First-principles data

| Crystal | Functional | Volume [Å³/atom] | experiment |
|---|---|---|---|
| PbCl2-type BaCl₂ | r2SCAN0 | 29.5 | volume 29.24 Å³/atom (diffraction) |